Calculated properties

PBE run on Pb5Zn3S7Se (P3m1, #156) finished: electron effective mass = 1.03 electron masses
PBEsol run on NaLaRu2O6 (Amm2, #38) finished: density of states within about 0.2 eV of the Fermi level = 0.605 states/eV per atom, spin polarisation near the Fermi level = -6.03 %, largest spin moment on one atom = 0.342 μB
LDA run on SnSi3 (P3m1, #156), +0.8% uniaxial deformation along [11-20] finished: energy relative to the unstrained cell = 0.381 meV/atom, uniaxial stress, positive in tension = 0.816 GPa
r²SCAN run on InBiO2 (P4mm, #99) (remark: doubtful: it includes the strain energy of another functional's geometry) finished: formation energy = -1.20 eV per atom
PET-OMat-S (machine-learned potential) run on TaAs (Fm-3m, #225) finished: shear modulus (Hill average) = 45.73 GPa, Young's modulus (Hill average) = 124.8 GPa, energy relative to the I41md structure = 568.5 meV/atom
r²SCAN+D4 run on ErSi2 (P6/mmm) finished: magnetic moment = 0.92 μB per atom
PET-OMAD-S (machine-learned potential) run on Ag3In3SnSb (Pm), +2.4% biaxial strain in the (010) plane, other dimensions held finished: energy relative to the unstrained cell = 9.029 meV/atom, mean in-plane stress, positive in tension = 2.458 GPa
PBE+rVV10L run on PbSiN2 (P3m1, #156), (0001) in-plane biaxial strain of +1%, no out-of-plane cell relaxation (remark: doubtful) finished: electron effective mass = 0.59 electron masses
HSE06@PBE run on HgSO4 (F-43m, #216) finished: theoretical band gap = 3.56 eV; vs expt.: HgSO4 (Pmn21): band gap 4.13 eV (298 K, UV-Vis-NIR transmittance)
mBJ run on BaAgAs (P6_3/mmc, #194), under biaxial strain of -1.5% in the (10-10) plane finished: theoretical band gap = 0.51 eV
PBEsol run on Al4TeSeS2, two-dimensional (2D) nanosheet finished: hole mass (harmonic mean over directions) = 0.233 m_e
LDA run on Ag3CuNi2Sn2 (Pm, #6) (remark: doubtful: it includes the strain energy of another functional's geometry) finished: formation energy = 0.00 eV per atom
r²SCAN run on LaAgO3 (R-3c, #167), R-3c symmetry prior to optimization (remark: doubtful) finished: density of states within about 0.2 eV of the Fermi level = 0.179 states/eV per atom
r²SCAN run on Hf3CN2 (C2/m, #12) finished: formation energy = -1.78 eV per atom
RPBE run on Al2PAs (P3m1), +3% uniaxial strain along [0001] finished: hole mass (harmonic mean over directions) = 0.331 m_e, energy relative to the unstrained cell = 8.189 meV/atom, uniaxial stress, positive in tension = 3.868 GPa
PBEsol run on L12 PtNi3 (Pm-3m) finished: formation energy = -0.06 eV per atom